DFT results

We ran CHGNet 0.3.0+D3(BJ) (machine-learned potential) on ordered Cd0.5Zn0.5S0.5Se0.5 in #156 (constrained to the HgZnSSe lattice) and found that its G_VRH is 8.45 GPa, its modulus of elasticity (Hill average) is 24.03 GPa, its C11 is 64.88 GPa, its C12 is 46.40 GPa, its C13 is 42.14 GPa and its C33 is 71.73 GPa.
When GeZrO4 in #31 is calculated with SevenNet-l3i5 (machine-learned potential), the G_VRH is 93.24 GPa, the modulus of elasticity (Hill average) is 241.9 GPa, the ν (Hill average) is 0.297, the polycrystalline longitudinal elastic wave velocity v_l is 7.687 km/s, the polycrystalline shear wave velocity is 4.128 km/s and the Debye characteristic temperature from elastic data is 607.5 K.
We ran WC on HgTe in F-43m (remark: doubtful) and found that its G_VRH is 13.43 GPa, its modulus of elasticity (Hill average) is 36.40 GPa, its C11 is 51.79 GPa, its C12 is 36.90 GPa, its C44 is 19.94 GPa and its ν (Hill average) is 0.355. As measured, HgTe (F-43m) has a shear modulus of 14.7 GPa, a Young's modulus of 39.4 GPa (290 K, Hill average from single-crystal stiffnesses), a C11 of 54.8 GPa (zincblende, 290 K), a C12 of 38.1 GPa (zincblende, 290 K), a C44 of 20.4 GPa (single crystal, 290 K) and a Poisson's ratio of 0.344 (isotropic average of measured elastic constants).
We ran PBEsol on InAl2N3 in P3m1 (on the lattice of GaAl2N3) and found that its G_VRH is 73.22 GPa, its modulus of elasticity (Hill average) is 201.4 GPa, its C11 is 392.9 GPa, its C12 is 204.3 GPa and its C13 is 184.4 GPa.
We ran PET-OMat-S (machine-learned potential) on PtCoCuAl in #99 and found that its G_VRH is 56.62 GPa, its modulus of elasticity (Hill average) is 152.5 GPa, its C11 is 196.5 GPa, its C12 is 144.1 GPa, its C13 is 156.2 GPa and its C33 is 185.7 GPa.
We ran PET-MAD-S 1.6+D3(BJ) (machine-learned potential) on wurtzite GaSb and found that its G_VRH is 31.61 GPa, its modulus of elasticity (Hill average) is 78.77 GPa, its C11 is 97.04 GPa, its C12 is 34.80 GPa, its C13 is 21.50 GPa and its C33 is 115.9 GPa. Experimentally, GaSb (F-43m) has a shear modulus of 34.2 GPa (isotropic average of measured elastic constants). Experimentally, GaSb (zincblende, F-43m) has a Young's modulus of 88 GPa (isotropic polycrystal average).
We ran MACE-MPA-0 (machine-learned potential) on PtCu5Sn6 in #12 and found that its G_VRH is 24.70 GPa and its modulus of elasticity (Hill average) is 66.86 GPa.
We ran PET-OMAD-S (machine-learned potential) on ordered Ga0.5Al0.5Sb in #46 and found that its G_VRH is 27.71 GPa, its modulus of elasticity (Hill average) is 69.70 GPa, its largest normal-mode wavenumber at the simulation cell's Brillouin-zone center is 327.2 cm⁻¹, its energy relative to the P-4m2 ordering is -0.494 meV atom⁻¹, its ν (Hill average) is 0.258 and its Vickers hardness (empirical model) is 4.184 GPa. As measured, Ga0.5Al0.5Sb (alloy, F-43m) has a Knoop hardness of 335 kgf/mm² (polycrystal).
We ran MEAM (force field) on MnFe3 in #12 (remark: doubtful) and found that its G_VRH is 41.44 GPa, its modulus of elasticity (Hill average) is 114.6 GPa, its ν (Hill average) is 0.383, its polycrystalline longitudinal elastic wave velocity v_l is 5.306 km/s, its polycrystalline shear wave velocity is 2.313 km/s and its Debye characteristic temperature from elastic data is 340.4 K.
We ran Stillinger-Weber (force field) on ordered Cd0.5Hg0.5S0.75Se0.25 in #8 and found that its G_VRH is 30.29 GPa, its modulus of elasticity (Hill average) is 77.95 GPa, its ν (Hill average) is 0.287, its polycrystalline longitudinal elastic wave velocity v_l is 3.956 km/s, its polycrystalline shear wave velocity is 2.164 km/s and its Debye characteristic temperature from elastic data is 243.4 K.
When Pb3Ge5 in Cm is calculated with PET-MAD-S 1.6 (machine-learned potential), the G_VRH is 22.06 GPa and the modulus of elasticity (Hill average) is 57.40 GPa.
When Ga2Si2O7 in #15 is calculated with MACE-MPA-0 (machine-learned potential), the G_VRH is 65.65 GPa, the modulus of elasticity (Hill average) is 165.2 GPa, the largest normal-mode wavenumber at the simulation cell's Brillouin-zone center is 1070 cm⁻¹, the ν (Hill average) is 0.258, the polycrystalline longitudinal elastic wave velocity v_l is 7.037 km/s and the polycrystalline shear wave velocity is 4.019 km/s.
When AgAuPd2In8 in #89 is calculated with PET-OMat-S (machine-learned potential), the G_VRH is 13.68 GPa, the modulus of elasticity (Hill average) is 38.07 GPa, the C11 is 79.83 GPa, the C12 is 53.56 GPa, the C13 is 45.98 GPa and the C33 is 76.74 GPa.
We ran PBEsol on GeZrO3 in Pm-3m and found that its G_VRH is 70.14 GPa, its modulus of elasticity (Hill average) is 185.1 GPa, its C11 is 342.5 GPa, its C12 is 85.51 GPa and its C44 is 45.63 GPa.
When FeSi-type RuSi in #198 is calculated with PET-MAD-S 1.6 (machine-learned potential), the G_VRH is 69.86 GPa, the modulus of elasticity (Hill average) is 183.3 GPa, the C11 is 219.5 GPa, the C12 is 133.4 GPa, the C44 is 96.65 GPa and the ν (Hill average) is 0.312.
We ran PET-OMAD-S (machine-learned potential) on Sn2CdSe3 in #164 and found that its G_VRH is 20.22 GPa, its modulus of elasticity (Hill average) is 54.13 GPa, its C11 is 80.48 GPa, its C12 is 40.17 GPa, its C13 is 46.92 GPa and its C33 is 74.90 GPa.
When wurtzite GaN in P63mc is calculated with PBE, the G_VRH is 103.6 GPa, the modulus of elasticity (Hill average) is 258.9 GPa, the C11 is 323.5 GPa, the C12 is 113.9 GPa and the C13 is 80.30 GPa. When it is measured, the shear modulus is 121 GPa (hexagonal, Voigt average of measured single-crystal stiffnesses), the Young's modulus is 295 GPa (nanoindentation), the C11 is 390 GPa (wurtzite), the C12 is 145 GPa (wurtzite, single crystal, bulk) and the C13 is 106 GPa (single crystal, 300 K).
We ran SevenNet-0 (machine-learned potential) on ZrMo3N4 in #164 and found that its G_VRH is 115.1 GPa, its modulus of elasticity (Hill average) is 309.9 GPa, its C11 is 430.1 GPa, its C12 is 234.9 GPa, its C13 is 261.3 GPa and its C33 is 775.1 GPa.
When RuFe in #166 is calculated with SevenNet-0 (machine-learned potential) (remark: not the ground state), the G_VRH is 40.92 GPa, the modulus of elasticity (Hill average) is 117.8 GPa, the ν (Hill average) is 0.440, the polycrystalline longitudinal elastic wave velocity v_l is 5.960 km/s, the polycrystalline shear wave velocity is 1.955 km/s and the Debye characteristic temperature from elastic data is 288.0 K.
We ran optB86b-vdW on zinc-blende InN and found that its G_VRH is 49.86 GPa, its modulus of elasticity (Hill average) is 132.4 GPa, its C11 is 162.9 GPa, its C12 is 110.1 GPa, its C44 is 76.21 GPa and its ν (Hill average) is 0.327.
We ran PET-OMAD-S (machine-learned potential) on SnGeS4 in I-4 and found that its G_VRH is 9.97 GPa, its modulus of elasticity (Hill average) is 24.91 GPa, its C11 is 30.67 GPa, its C12 is 0.24 GPa, its C13 is 18.42 GPa and its C33 is 31.46 GPa.
When ReMn2Si in #225 is calculated with PET-OMat-S (machine-learned potential), the G_VRH is 85.72 GPa, the modulus of elasticity (Hill average) is 232.7 GPa, the C11 is 346.9 GPa, the C12 is 235.0 GPa, the C44 is 114.1 GPa and the ν (Hill average) is 0.358.
When Mg3ZnO4 in Cmmm is calculated with PBEsol, the G_VRH is 107.0 GPa, the modulus of elasticity (Hill average) is 264.5 GPa, the total energy with respect to the P4/mmm structure is -0.96 meV atom⁻¹, the ν (Hill average) is 0.236 and the polycrystalline longitudinal elastic wave velocity v_l is 8.343 km/s.
We ran MACE-MPA-0 (machine-learned potential) on In2GaNAs2 in #156 and found that its G_VRH is 26.43 GPa, its modulus of elasticity (Hill average) is 69.85 GPa, its C11 is 108.5 GPa, its C12 is 44.13 GPa, its C13 is 38.96 GPa and its C33 is 126.1 GPa.